We ran hybrid DFT (HSE06) on Ir3Ni (Pmmm) (remark: doubtful: it includes the strain energy of another functional's geometry) and found that its energy of formation is 0.08 eV per atom. When Ag2Se2S (C2/m) is calculated with DFT (PBEsol), the energy of formation is 0.01 eV per atom. We ran DFT (PBEsol) on Ti2Si (P-62m) and found that its energy of formation is -0.74 eV per atom. When Li4Si2Se3S3 (P1) is calculated with DFT (LDA), the energy of formation is -1.00 eV per atom. When Mo2CoNi2Si4 (P-3m1) is calculated with optPBE-vdW (remark: doubtful: it includes the strain energy of another functional's geometry), the energy of formation is -0.09 eV per atom. We ran hybrid DFT (HSE06) on Ga2Al3As5 (Cm) and found that its energy of formation is -0.56 eV per atom. We ran r2SCAN+D3(BJ) on AlOCl (Pca21) and found that its energy of formation is -2.64 eV per atom. Experimentally, AlOCl (Pmmn) has a formation enthalpy of -794.8 kJ/mol (powder, 298 K, solution calorimetry). When PbRuO3 (P21/m) is calculated with r2SCAN+D3(BJ), the energy of formation is -1.12 eV per atom.